Simulation summary

r2SCAN predicts that ZrMoSi in No. 139 has a density ρ of 6.943 g cm⁻³, an average nearest-neighbor distance of 2.694 angstrom, an a-axis lattice constant of 3.784 angstrom, a c-axis lattice parameter of 14.38 angstrom and a shortest distance between molybdenum and a neighbouring atom of 2.667 angstrom.

TPSSh gives Ba5As2OSe in No. 123 a calculated lowest direct band-gap energy E_dir of 1.161 eV and a median photon energy of the optical transitions of 4.297 eV.

Experimentally, Sr2VO4 (I4/mmm) has a volume of 13.22 Å³/atom (diffraction). PBEsol gives alpha-Sr2VO4 in I4/mmm a volume per atom of 12.8 Å³/atom.

rVV10 predicts that VNbMoMn in No. 131 (at the lattice parameters of VWMoMn) has a density of states within about 0.2 eV of the Fermi energy of 0.667 states/eV per atom and a largest on-site spin moment of 0.000 μB.

Measurements on unstrained Ca2SnO4 (Pbam) find a band gap of 5.05 eV. r2SCAN gives calcium orthostannate in No. 55 (ε_biax = -1.5% in the (010) plane) a calculated E_gap of 3.61 eV.

PBEsol predicts that Cu2BiScSe4 in Amm2 (remark: doubtful: the gap is so narrow that the bands may be inverted) has an effective mass of electrons of 0.30 mₑ.

LDA predicts that Pb2SnS3 in Pmmn has an elastic-constant Debye temperature TD of 254.2 K.

PBEsol gives Fe4TiSi3 in No. 123 (ε_biax = +2% in the (001) plane) a density of states within about 0.2 eV of the Fermi energy of 0.255 states/eV per atom, a strain-induced change in total energy of 13.14 meV per atom and a half-trace of the in-plane stress tensor (compression negative) of 9.878 GPa.